Computed values

We ran the study of doping limits (r²SCAN, against HSE06's band edges) on RbMgAuS2 (Cmme) and found that its n-type doping limit below the conduction-band bottom is 0.99 eV. When rhombohedral Cs6SeI4 (R-3c) is calculated with r²SCAN+rVV10, the volume is 52.5 Å³/atom. When monoclinic Ca7MgV8O16 (C2/m) is calculated with r2SCAN, the largest atomic moment is 2.12 μB, the magnetisation is 0.00 T and the lead of parallel spins over the best other order is -189 meV per magnetic atom. When AgAu2InSb2 (Cmcm) is calculated with r²SCAN+rVV10, the density is 10.37 g/cm³, the energy above competing phases is 91 meV/atom, the cohesive energy is 3.20 eV/atom and the states at Fermi level is 0.33 per eV per atom. When BiPtTe (P213) is calculated with RPBE (remark: on (100)), the double layer's capacitance in RPBE is 16.6 μF/cm² and the potential of zero charge in RPBE is -0.49 V. We ran RPBE on a (114) slab of tetragonal Fe3Rh4Si (I4/mmm) and found that its adsorption energy of O by RPBE is -0.26 eV, its adsorption energy of C by RPBE is 2.18 eV and its adsorption energy of C less that of O by RPBE is 2.44 eV. We ran r2SCAN on ThRhAl (P-62m) and found that its calculated band gap is 0.00 eV. When AgCd2GaSe4 (I-42m) is calculated with HSE06, the calculated band gap is 1.44 eV. Measurements on AgCd2GaSe4 (Pmn21) find a band gap of 1.7 eV (293 K, optical absorption edge). When rhombohedral SrHf3N4 (R-3m) is calculated with r2SCAN, the bulk modulus is 215 GPa. We ran RPBE against the same mixture relaxed again on La3SiN (Pnma) (compare: mixture) and found that its energy in RPBE above the mixture of its competing phases is 25 meV per atom. We ran HSE06 on monoclinic LaCoO3 (C2/c) and found that its calculated band gap is 2.39 eV. In experiments on LaCoO3 (R-3c), the band gap is 0.3 eV. When rhombohedral Mg4HgS5 (R3m) is calculated with a calculation of effective masses (r²SCAN on HSE06's structure, without spin-orbit coupling), the density-of-states mass of the electrons is 0.31 mₑ, the density-of-states mass of the holes is 2.35 mₑ, the mean hole mass is 1.06 mₑ, the electrons' least distance to the next band, among the states near their edge is 1.50 eV, the electron mass in the lightest direction is 0.22 mₑ and the electron mass in the heaviest direction is 0.74 mₑ. When orthorhombic BaCrF5 (P212121) is calculated with r²SCAN+U, the net moment is 0.00 μB/atom. We ran r2SCAN on the (111) surface of Ti3Mn2Rh (P4/mmm) and found that its work function is 4.12 eV. When MgSc2S4 thiospinel is calculated with r2SCAN, the bulk modulus is 76 GPa. We ran r2SCAN on interstitial S in NiZnSb (F-43m) and found that its volume that one added S atom takes up is 31.8 Å³ and its change of the cell's net moment with one S atom added is 0.00 μB. When hexagonal URhGa (P-62m) is calculated with r2SCAN, the largest atomic moment is 1.99 μB, the magnetisation is 0.00 T, the size of the spin polarisation at Fermi level is 0.00 % and the lead of parallel spins over the best other order is -16 meV per magnetic atom. As measured, it has a saturation moment per atom of 0.39 μB (1.8 K, spontaneous magnetisation along c). We ran r²SCAN+rVV10 on a (010) slab of monoclinic Sn5O6 (P21/c) (remark: perhaps lowered by a distortion) and found that its surface energy is 0.45 J/m2. We ran r2SCAN on a (211) slab of cubic Ta2ReTc (Fm-3m) and found that its surface energy is 3.55 J/m2. When monoclinic MgHf4N5 (C2/m) is calculated with r2SCAN, the energy of formation is -1.84 eV/atom. When a (10-11) slab of rhombohedral La3Rh2 (R-3) is calculated with r2SCAN, the surface energy is 0.76 J/m2. When cubic Y2Mn2O7 (Fd-3m) is calculated with r²SCAN+rVV10, the density is 5.51 g/cm³, the energy above competing phases is -84 meV/atom and the cohesive energy is 6.25 eV/atom. When orthorhombic NaScTiO4 (Pmc21) is calculated with r²SCAN+rVV10, the density is 3.92 g/cm³, the energy above competing phases is 5 meV/atom and the cohesive energy is 6.39 eV/atom. We ran r2SCAN on a (103) slab of tetragonal RuPdAl2 (P4/mmm) and found that its work function is 4.49 eV.